## Ga2O3 (space group Pbcn), -2.4% biaxial strain in the (001) plane
DFT-PBEsol results
distance from gallium to the furthest atom in its first coordination sphere: 2.077 Å
out-of-plane strain ε_⊥ for the (001) orientation: 1.932 %

## Mn2Pt3Ni3 (space group P4mm, #99), +3% [100] uniaxial strain
DFT-PBEsol results
c lattice constant: 7.150 Å
mass density: 14.07 g cm⁻³
avg. NN distance r_NN: 2.510 Å
minimum first-shell distance around Mn: 2.451 Å
distance from manganese to the furthest atom in its first coordination sphere: 2.784 Å
avg. transverse strain ε_T: -1.080 %

## VAu7 (space group Fm-3m, #225)
DFT-PBEsol results
average volume per atom: 16.8 Å3/atom

## 2H-WSe2 (space group P6_3/mmc, #194), -4.5% uniaxial deformation along [0001], cell otherwise fixed
MS2 results
theoretical bandgap energy: 0.70 eV
measured: unstrained WSe2 (2H, P63/mmc): band gap 1.3 eV (time-resolved ARPES)

## In3Sn (space group Cm, #8)
BLYP results
wavenumber of the lowest-lying optical phonon at the Brillouin zone centre (negative if imaginary): 21.69 1/cm

## Si2CGe (space group P3m1, #156), +2.4% uniaxial deformation along [11-20], cell otherwise fixed
DFT-PBEsol results
remark: doubtful
E_strain: 4.004 meV per atom

## WMoN2 (space group P3m1, #156)
PET-OMat-S (machine-learned potential) results
bulk elastic modulus: 368 GPa

## HfTi3Si2Ge2 (space group Pm, #6), under biaxial strain of -2.25% in the (001) plane
PET-OMAD-S (machine-learned potential) results
E_strain: 11.88 meV per atom
average in-plane stress (tensile positive): -5.483 GPa